Within PET-OMAD-S (machine-learned potential), Ir₂Ni (Immm, no. 71) is found to have a GH of 168.5 GPa, a Young's modulus E in the Hill approximation of 433.5 GPa, a ν_VRH of 0.287, an isotropic aggregate VP of 5.446 km s⁻¹, a shear sound speed (polycrystalline) of 2.978 km s⁻¹ and an elastic Debye temperature θD of 421.4 K. TiFeB₂ (Amm2, no. 38) was studied in SevenNet-l3i5 (machine-learned potential), where its GH equals 113.2 GPa, its Young's modulus E in the Hill approximation equals 288.9 GPa, its ν_VRH equals 0.276, its isotropic aggregate VP equals 8.051 km s⁻¹, its shear sound speed (polycrystalline) equals 4.480 km s⁻¹ and its elastic Debye temperature θD equals 708.3 K. Within PBEsol, α-quartz SiO2 (P3221) is found to have a GH of 39.55 GPa, a Young's modulus E in the Hill approximation of 81.83 GPa, an energy relative to the P41212 phase of 1.50 meV/atom, a ν_VRH of 0.034 and an isotropic aggregate VP of 5.641 km s⁻¹. Measurements on it find a shear modulus of 45 GPa (quartz, isotropic polycrystalline average), a Young's modulus of 76 GPa (quartz, single crystal, whisker, along whisker axis), a Poisson's ratio of 0.084 (single crystal, Hill average of measured single-crystal constants) and a longitudinal speed of sound of 5.9 km/s (quartz). Li2CuVS3Se (Cm) was studied in HSEsol, where its GH equals 8.91 GPa, its Young's modulus E in the Hill approximation equals 22.93 GPa, its highest zone-center phonon frequency of the computed cell equals 517.8 cm⁻¹, its energy of mixing ΔE_mix (reference states: Cu₃VS₃Se and Li₃VS₃Se, both in space group R3m) equals -2.907 meV/atom, its ν_VRH equals 0.286 and its isotropic aggregate VP equals 3.354 km s⁻¹. Within MACE-MPA-0 (machine-learned potential), Mg₂BeHgZn₂Te₆ (C2, no. 5) is found to have a GH of 16.50 GPa, a Young's modulus E in the Hill approximation of 43.67 GPa, a highest zone-center phonon frequency of the computed cell of 440.5 cm⁻¹, an energy of mixing ΔE_mix (reference states: MgHgZnTe₃ and MgBeZnTe₃, both in space group Imm2) of -1.813 meV/atom, a ν_VRH of 0.323 and an isotropic aggregate VP of 3.509 km s⁻¹. Within r2SCAN, GaAlAs₂ (P2₁/m, no. 11) is found to have a GH of 42.68 GPa, a Young's modulus E in the Hill approximation of 105.9 GPa, a ν_VRH of 0.240, a Vickers hardness (empirical model) of 6.445 GPa and an isotropic aggregate VP of 5.340 km s⁻¹. Cd₃Hg₂S₄Te (R3m, no. 160) was studied in PET-OMat-S+D3(BJ) (machine-learned potential), where its GH equals 13.22 GPa, its Young's modulus E in the Hill approximation equals 36.58 GPa, its elastic constant C11 equals 72.74 GPa, its elastic constant C12 equals 40.95 GPa, its elastic constant C13 equals 40.17 GPa and its elastic constant C33 equals 83.48 GPa. TiCu₃S₄ (P-43m, no. 215) was studied in PBEsol, where its GH equals 18.78 GPa, its Young's modulus E in the Hill approximation equals 48.45 GPa, its elastic constant C11 equals 85.56 GPa, its elastic constant C12 equals 14.90 GPa, its elastic constant C44 equals 11.95 GPa and its ν_VRH equals 0.290. Li₂ScAlO₄ (I-42m, no. 121) was studied in PET-OMAD-S (machine-learned potential), where its GH equals 45.06 GPa, its Young's modulus E in the Hill approximation equals 116.1 GPa, its elastic constant C11 equals 158.0 GPa, its elastic constant C12 equals 97.56 GPa, its elastic constant C13 equals 70.80 GPa and its elastic constant C33 equals 88.74 GPa. Y₂CoNiSe₆ (R-3, no. 148) was studied in PET-OMat-S (machine-learned potential), where its GH equals 25.18 GPa, its Young's modulus E in the Hill approximation equals 68.50 GPa, its elastic constant C11 equals 148.5 GPa, its elastic constant C12 equals 77.28 GPa, its elastic constant C13 equals 63.35 GPa and its elastic constant C33 equals 80.83 GPa. Bi₂AsSeS (C2/m, no. 12) was studied in PBEsol, where its GH equals 20.54 GPa, its Young's modulus E in the Hill approximation equals 52.36 GPa, its highest zone-center phonon frequency of the computed cell equals 270.1 cm⁻¹, its energy of mixing ΔE_mix (reference states: Bi₂AsS₂ and Bi₂AsSe₂, both in space group C2/m) equals 0.976 meV/atom, its ν_VRH equals 0.275 and its isotropic aggregate VP equals 2.921 km s⁻¹. Within PET-OMat-S (machine-learned potential), BaLa₂O₄ (Fd-3m, no. 227) is found to have a GH of 24.49 GPa, a Young's modulus E in the Hill approximation of 67.02 GPa, an elastic constant C11 of 110.8 GPa, an elastic constant C12 of 71.96 GPa, an elastic constant C44 of 28.58 GPa and a ν_VRH of 0.368. Within PET-OMAD-S (machine-learned potential), L12 TiAl3 (Pm-3m) is found to have a GH of 58.81 GPa, a Young's modulus E in the Hill approximation of 147.0 GPa, an elastic constant C11 of 163.2 GPa, an elastic constant C12 of 65.02 GPa, an elastic constant C44 of 66.37 GPa and a ν_VRH of 0.249. Experiment gives TiAl3 (tI8, I4/mmm) a shear modulus of 93 GPa (polycrystal, average of single-crystal constants). Experiment gives TiAl3 (I4/mmm) a Young's modulus of 220 GPa (nanoindentation) and a Poisson's ratio of 0.196 (ultrasonic pulse echo). Within SevenNet-0 (machine-learned potential), Ti₆N₂O (P-31m, no. 162) is found to have a GH of 49.95 GPa, a Young's modulus E in the Hill approximation of 134.3 GPa, an elastic constant C11 of 264.4 GPa, an elastic constant C12 of 113.5 GPa, an elastic constant C13 of 74.41 GPa and an elastic constant C33 of 246.5 GPa. Cd4HgTe5 (I-4) was studied in PET-OMAD-S (machine-learned potential), where its GH equals 12.77 GPa, its Young's modulus E in the Hill approximation equals 34.64 GPa, its elastic constant C11 equals 54.02 GPa, its elastic constant C12 equals 31.58 GPa, its elastic constant C13 equals 35.49 GPa and its elastic constant C33 equals 50.01 GPa. Within MACE-MPA-0 (machine-learned potential), Na₂TiTeO₆ (Fm-3m, no. 225) is found to have a GH of 99.79 GPa, a Young's modulus E in the Hill approximation of 246.1 GPa, an elastic constant C11 of 315.3 GPa, an elastic constant C12 of 72.59 GPa, an elastic constant C44 of 87.53 GPa and a ν_VRH of 0.233. Cs₂YScS₄ (P-3m1, no. 164) was studied in PET-OMat-S (machine-learned potential), where its GH equals 25.85 GPa, its Young's modulus E in the Hill approximation equals 64.64 GPa, its elastic constant C11 equals 77.90 GPa, its elastic constant C12 equals 26.39 GPa, its elastic constant C13 equals 22.77 GPa and its elastic constant C33 equals 88.97 GPa. Within LDA, HfSeH₂ (R3m, no. 160) is found to have a GH of 81.72 GPa, a Young's modulus E in the Hill approximation of 201.2 GPa, an elastic constant C11 of 258.5 GPa, an elastic constant C12 of 73.75 GPa and an elastic constant C13 of 43.58 GPa. Within PET-OMAD-S (machine-learned potential), Cd2SnSiAs4 (I-4) is found to have a GH of 25.86 GPa, a Young's modulus E in the Hill approximation of 67.61 GPa, an elastic constant C11 of 82.75 GPa, an elastic constant C12 of 48.15 GPa, an elastic constant C13 of 46.75 GPa and an elastic constant C33 of 77.61 GPa. Within PBEsol, In₄AlAs₅ (I-4m2, no. 119) is found to have a GH of 28.17 GPa, a Young's modulus E in the Hill approximation of 72.77 GPa, an elastic constant C11 of 102.0 GPa, an elastic constant C12 of 27.74 GPa, an elastic constant C13 of 45.76 GPa and an elastic constant C33 of 81.51 GPa. Hg₄Zn₄Se₅S₃ (P1, no. 1) was studied in Stillinger-Weber (force field), where its GH equals 25.95 GPa, its Young's modulus E in the Hill approximation equals 68.96 GPa, its highest zone-center phonon frequency of the computed cell equals 432.1 cm⁻¹, its energy of mixing ΔE_mix (reference states: HgZnS₂ and HgZnSe₂, both in space group Pna21) equals 2.038 meV/atom, its ν_VRH equals 0.329 and its isotropic aggregate VP equals 3.907 km s⁻¹. YGaSe3 (P3m1) was studied in rev-vdW-DF2, where its GH equals 18.78 GPa, its Young's modulus E in the Hill approximation equals 47.54 GPa, its elastic constant C11 equals 79.62 GPa, its elastic constant C12 equals 27.67 GPa and its elastic constant C13 equals 16.87 GPa. Mg₂NbPd₃ (P4/mmm, no. 123) was studied in MACE-MPA-0 (machine-learned potential), where its GH equals 53.58 GPa, its Young's modulus E in the Hill approximation equals 139.6 GPa, its elastic constant C11 equals 188.1 GPa, its elastic constant C12 equals 71.48 GPa, its elastic constant C13 equals 96.76 GPa and its elastic constant C33 equals 158.4 GPa. TiTa3Si2 (Fmm2) was studied in PET-OMat-S (machine-learned potential), where its GH equals 104.7 GPa, its Young's modulus E in the Hill approximation equals 266.1 GPa, its ν_VRH equals 0.271, its isotropic aggregate VP equals 5.462 km s⁻¹, its shear sound speed (polycrystalline) equals 3.059 km s⁻¹ and its elastic Debye temperature θD equals 402.2 K. Within GFN1-xTB (tight binding), In₄P₂AsSb (I-4, no. 82) is found to have a GH of 14.90 GPa, a Young's modulus E in the Hill approximation of 41.24 GPa, an elastic constant C11 of 74.27 GPa, an elastic constant C12 of 51.54 GPa, an elastic constant C13 of 52.12 GPa and an elastic constant C33 of 72.26 GPa. Sc₆Sn₂C (P-3m1, no. 164) was studied in MACE-MPA-0 (machine-learned potential), where its GH equals 42.16 GPa, its Young's modulus E in the Hill approximation equals 101.5 GPa, its elastic constant C11 equals 134.6 GPa, its elastic constant C12 equals 30.47 GPa, its elastic constant C13 equals 19.70 GPa and its elastic constant C33 equals 109.8 GPa. MgLi2SnS4 (I-42m) was studied in MACE-MPA-0 (machine-learned potential), where its GH equals 18.51 GPa, its Young's modulus E in the Hill approximation equals 47.55 GPa, its elastic constant C11 equals 53.76 GPa, its elastic constant C12 equals 34.95 GPa, its elastic constant C13 equals 27.81 GPa and its elastic constant C33 equals 45.86 GPa. Pd₅AuIn₂ (I4/mmm, no. 139) was studied in PET-OMAD-S (machine-learned potential), where its GH equals 52.49 GPa, its Young's modulus E in the Hill approximation equals 141.7 GPa, its elastic constant C11 equals 228.2 GPa, its elastic constant C12 equals 102.4 GPa, its elastic constant C13 equals 139.3 GPa and its elastic constant C33 equals 193.6 GPa. Within MACE-MPA-0 (machine-learned potential), Ag₂PbBr₄ (C2/m, no. 12) (remark: doubtful: the cell is unstable against strain in DFT) is found to have a GH of 4.82 GPa, a Young's modulus E in the Hill approximation of 12.95 GPa, a ν_VRH of 0.344, an isotropic aggregate VP of 2.011 km s⁻¹, a shear sound speed (polycrystalline) of 0.980 km s⁻¹ and an elastic Debye temperature θD of 100.1 K. Within r2SCAN, BaLaPt₂Zn₂ (P-3m1, no. 164) is found to have a GH of 13.02 GPa, a Young's modulus E in the Hill approximation of 36.72 GPa, an elastic constant C11 of 101.3 GPa, an elastic constant C12 of 85.30 GPa, an elastic constant C13 of 48.97 GPa and an elastic constant C33 of 72.06 GPa. TiSiO4 (P2/c) was studied in r2SCAN, where its GH equals 140.5 GPa, its Young's modulus E in the Hill approximation equals 360.1 GPa, its ν_VRH equals 0.281, its isotropic aggregate VP equals 10.32 km s⁻¹ and its shear sound speed (polycrystalline) equals 5.690 km s⁻¹. Within SevenNet-l3i5 (machine-learned potential), MgZrNi₂ (P4/mmm, no. 123) is found to have a GH of 35.97 GPa, a Young's modulus E in the Hill approximation of 95.51 GPa, an elastic constant C11 of 124.7 GPa, an elastic constant C12 of 89.56 GPa, an elastic constant C13 of 68.92 GPa and an elastic constant C33 of 127.8 GPa.